DFT results

rhombohedral LaAlO3 [R-3c], +2.25% shear strain between [1-100] and [11-20] | LDA | calculated smallest direct gap: 3.603 eV; vs lab value: unstrained LaAlO3 (R-3c): band gap 5.6 eV (single crystal, optical measurement)
Ba3Ti2Se6 [I4/mmm], on the lattice of Ba3Ti2S6 | r2SCAN | calculated band gap: 0.00 eV
ScNi4Zn intermetallic [F-43m] | WC | volume: 12.4 Å³/atom
BaAg2HfSe2S2 [C2] | rev-vdW-DF2 | volume: 26.4 Å³/atom
B2 AlRu [Pm-3m] | r2SCAN | density of states within about 0.4 eV of the Fermi level: 0.735 states/eV per atom | shear modulus (Hill average): 117.9 GPa | Young's modulus (Hill average): 300.7 GPa | elastic constant C11: 350.8 GPa | elastic constant C12: 159.2 GPa | elastic constant C44: 135.5 GPa; vs lab value: shear modulus 106 GPa (polycrystal, experimental column of Table 8), Young's modulus 271 GPa (polycrystal, experimental column of Table 8)
ordered NaCl0.5Br0.5 [P4/mmm] | PBEsol (remark: without LO-TO splitting) | highest zone-center phonon frequency: 181 cm-1
cesium potassium sodium telluride CsKNa2Te2 [P4mm] | PBEsol | long-wavelength refractive index (mean over directions): 2.107
Cs2PtCl2Br2 [Pmm2] | HSE06 | formation energy: -1.46 eV/atom